First-principles data

When monoclinic K<sub>6</sub>Si<sub>2</sub>OS<sub>6</sub> (space group P2<sub>1</sub>/c, no. 14) is calculated with DFT (r2SCAN), the atomic volume is 26.4 Å^3/atom.
Measurements on AgFeO2 (R-3m) find a volume of 12.39 Å³/atom (diffraction). When 3R-silver ferrite is calculated with r²SCAN+U, the atomic volume is 12.5 Å^3/atom.
Experimentally, Tl2S (P-3m1) has a volume of 28.71 Å³/atom (diffraction). We ran DFT (r2SCAN) on Tl2S (space group P-3m1) and found that its atomic volume is 31.9 Å^3/atom.
We ran DFT (r2SCAN) on orthorhombic CdAsP (space group I2<sub>1</sub>2<sub>1</sub>2<sub>1</sub>, no. 24) and found that its atomic volume is 23.9 Å^3/atom.
When Sc2FeRh5B2 (P4/mbm) is measured, the volume is 13.13 Å³/atom (diffraction). We ran DFT (r2SCAN) on tetragonal Sc<sub>2</sub>FeRh<sub>5</sub>B<sub>2</sub> (space group P4/mbm, no. 127) and found that its atomic volume is 13.1 Å^3/atom.
When hexagonal Ti<sub>5</sub>Ga<sub>3</sub>O (space group P6<sub>3</sub>/mcm, no. 193) is calculated with DFT (r2SCAN), the atomic volume is 14.4 Å^3/atom.
When SrBi2O6 (P-31m) is measured, the volume is 15.77 Å³/atom (diffraction). We ran r²SCAN+rVV10 on trigonal SrBi<sub>2</sub>O<sub>6</sub> (space group P-31m, no. 162) and found that its atomic volume is 15.8 Å^3/atom.
In the lab, Ca3SnO (Pm-3m) shows a volume of 22.59 Å³/atom (diffraction). When antiperovskite Ca<sub>3</sub>SnO is calculated with r²SCAN+rVV10, the atomic volume is 22.1 Å^3/atom.
We ran DFT (r2SCAN) on CuMg2GaS4 (space group I-42m) and found that its atomic volume is 20.6 Å^3/atom.
Measurements on Li2AuBi (F-43m) find a volume of 18.38 Å³/atom (diffraction). When cubic Li<sub>2</sub>AuBi (space group F-43m, no. 216) is calculated with r²SCAN+rVV10, the atomic volume is 18.9 Å^3/atom.
Experimentally, K3Na(SeO4)2 (P-3m1) has a volume of 16.29 Å³/atom (diffraction). We ran DFT (r2SCAN) on glaserite-type tripotassium sodium diselenate (space group P-3m1, no. 164) and found that its atomic volume is 15.8 Å^3/atom.
When tetragonal Co<sub>5</sub>Ga<sub>4</sub>Ge (space group P4/mmm, no. 123) is calculated with DFT (r2SCAN), the atomic volume is 11.7 Å^3/atom.